First-principles data

Within r²SCAN, Al [Fm-3m] (+1.5% biaxial strain in the (001) plane, other dimensions held) is found to have a density of states within about 0.2 eV of the Fermi level of 0.360 states/eV per atom, a mean Fermi velocity of 15.42 10⁵ m/s, a Drude plasma energy (mean over directions) of 12.38 eV, a Drude plasma energy (in the basal plane) of 12.47 eV, a Drude plasma energy (along c) of 12.20 eV and a resistivity times mean free path, ρλ (mean over directions) of 5.314 10⁻¹⁶ Ω m². In the lab, unstrained Al (Fm-3m) shows a plasma energy of 12.5 eV (Drude fit to optical data), a plasma energy of 15 eV, a plasma energy of 12.3 eV (Drude fit to optical data) and a product of resistivity and mean free path of 7.6 10⁻¹⁶ Ω m² (single crystal, by Fuchs' model, residual resistivity against thickness). Within GGA-PBEsol, intermetallic Ru2CuAl [Fm-3m] is found to have a density of states within about 0.2 eV of the Fermi level of 1.192 states/eV per atom, a mean Fermi velocity of 3.629 10⁵ m/s, a shear modulus (Hill average) of 101.3 GPa, a Young's modulus (Hill average) of 264.9 GPa, a Drude plasma energy (mean over directions) of 6.644 eV and a resistivity times mean free path, ρλ (mean over directions) of 5.283 10⁻¹⁶ Ω m². Within LDA, NiSi2 [Fm-3m] (+3% shear strain between [001] and [110]) is found to have a density of states within about 0.2 eV of the Fermi level of 0.297 states/eV per atom and a mean Fermi velocity of 6.537 10⁵ m/s. Hf2Ge [I4/mcm] (at 9 GPa) was studied in PW91, where its density of states within about 0.2 eV of the Fermi level equals 0.377 states/eV per atom. rock salt ZrN (at 2.5 GPa) was studied in RPBE, where its density of states within about 0.2 eV of the Fermi level equals 0.335 states/eV per atom and its mean Fermi velocity equals 10.22 10⁵ m/s. Within GGA-PBEsol, L12 Co3Ta [Pm-3m] is found to have a density of states within about 0.2 eV of the Fermi level of 0.956 states/eV per atom, a mean Fermi velocity of 2.623 10⁵ m/s, a Drude plasma energy (mean over directions) of 4.396 eV and a resistivity times mean free path, ρλ (mean over directions) of 9.493 10⁻¹⁶ Ω m². Within GGA-PBEsol, B2 PdCu [Pm-3m] (at 20 GPa) (remark: doubtful) is found to have a density of states within about 0.2 eV of the Fermi level of 0.660 states/eV per atom. Within GGA-PBEsol, Sn3Si5 [P-4m2] (on the lattice of Ge3Si5) is found to have a density of states within about 0.2 eV of the Fermi level of 0.048 states/eV per atom.